First-principles data

With r2SCAN, we obtain for the (101) surface of LaPtSi2 (Cmcm) a surface energy per unit area of 1.33 J m-2.

With r2SCAN, we obtain for LaNiAg (No. 62) a shear modulus μ of 24 GPa and an elastic modulus (E) of 64 GPa.

With r2SCAN+rVV10, we obtain for ordered CdSn$_{0.5}$Si$_{0.5}$As$_2$ (No. 82) a volumetric mass density of 5.41 g/cm³, a formation energy with respect to competing phases of 2 meV/atom and a cohesive energy (E$_{coh}$) of 3.08 eV atom⁻¹.

Calculations on ordered MgGa$_{1.75}$Al$_{0.25}$SnN$_4$ (No. 82) with r2SCANh yield a V/N of 12.4 Å³/atom.

Calculations on ZrAl3-type Pd3In (I4/mmm) with r2SCAN yield a bulk modulus B of 162 GPa.

Calculations on SrZrO3 (P63/mmc) with r2SCAN yield a formation energy per atom of -3.48 eV atom⁻¹. As measured, SrZrO3 (Pnma) has a formation enthalpy of -1778.2 kJ/mol (298 K).

With r2SCAN, we obtain for a magnesium interstitial defect in pyrochlore Lu$_2$Ru$_2$O$_7$ a relaxation volume of one Mg interstitial of 11.1 Å^3 and a net cell magnetic moment change ΔM for one added Mg atom of 0.11 μ_B.

Calculations on alpha-gadolinium metal with r2SCAN+rVV10 yield a largest atomic magnetic moment of 7.58 μ_B, a saturation magnetic polarisation J$_s$ of 2.78 T, an unsigned degree of spin polarisation at E$_F$ of 20 % and an energy change from FM to the most stable non-FM ordering of 7 meV per magnetic atom. Experiment gives it an ordered moment of 6.44 μB (single crystal, for Gd, local 4f moment by spin density integration, below saturation at unstated measurement temperature, excludes conduction electron polarization, polarized neutron diffraction) and a saturation magnetisation of 2.589 T (hcp).

Calculations on chromium diboride (No. 166) with r2SCAN (remark: the magnetic order is undecided) yield a largest atomic magnetic moment of 0.27 μ_B, a saturation magnetic polarisation J$_s$ of 0.00 T, an unsigned degree of spin polarisation at E$_F$ of 0.00 % and an energy change from FM to the most stable non-FM ordering of -1 meV per magnetic atom. Measurements on CrB2 (P6/mmm) find an ordered moment of 0.5 μB (for Cr, in a cycloidal order, by neutron scattering, on a very thin sample).

With HSE06, we obtain for Mg$_4$Mo$_2$O$_9$ (No. 165) a calculated smallest direct gap of 1.52 eV and a volumetric mass density of 4.61 g/cm³.

Calculations on TiTaSi (No. 69) with r2SCAN yield a volumetric mass density of 9.04 g/cm³, a formation energy with respect to competing phases of -11 meV/atom, a cohesive energy (E$_{coh}$) of 6.46 eV atom⁻¹ and a DOS at E$_F$ of 0.59 per eV per atom.

With r2SCAN+rVV10, we obtain for CdAlAsS (No. 160) a shear modulus μ of 29 GPa and an elastic modulus (E) of 77 GPa.

With r2SCAN, we obtain for Y$_4$ScSi$_2$B$_8$ (No. 127) a magnetic moment per atom of 0.00 μB/atom.

Calculations on Y3Ga3Al (Cmcm) with r2SCAN yield a volumetric mass density of 5.33 g/cm³, a cohesive energy (E$_{coh}$) of 4.20 eV atom⁻¹ and a DOS at E$_F$ of 0.467 per eV per atom.

With G0W0 from r2SCAN, we obtain for BaZn$_2$O$_3$ (No. 71) a calculated E$_g$,dir − E$_g$ (G0W0, no excitonic effects) of 0.57 eV.

With HSE06, we obtain for Sr$_3$Ge$_2$O$_7$ (No. 139) a formation energy per atom of -2.40 eV atom⁻¹.